crystal; expt.; method; minimum vertical gap E_g,dir in qsGW [eV]
alpha-PbO2-type tin dioxide; SnO2 (Pbcn): band gap = 3.74 eV (film, optical transmission); QSGW; 4.79